Calculations on chalcopyrite magnesium silicon diphosphide with r²SCANh yield a computed bandgap energy of 2.08 eV. Experiment gives it a band gap of 2.34 eV (chalcopyrite, UV-vis-NIR transmittance).

With DFT (r2SCAN), we obtain for NaCaNiH6 (F-43m) a computed bandgap energy of 0.00 eV.

Calculations on Mg6SiO8 (Fm-3m) with DFT (r2SCAN) yield a computed bandgap energy of 5.86 eV.

Calculations on LaMg2H7 (P4_12_12) with hybrid DFT (HSE06) yield a computed bandgap energy of 3.44 eV.

With hybrid DFT (HSE06), we obtain for KBaP (P-62m) a computed bandgap energy of 1.32 eV.

With DFT (r2SCAN), we obtain for Al2CS (R-3m) a computed bandgap energy of 2.90 eV.

With r²SCAN+U, we obtain for CoPt3O6 (Cmmm) a computed bandgap energy of 0.52 eV.

Calculations on Sb8Se9S3 (P-1) with hybrid DFT (HSE06) yield a computed bandgap energy of 1.48 eV.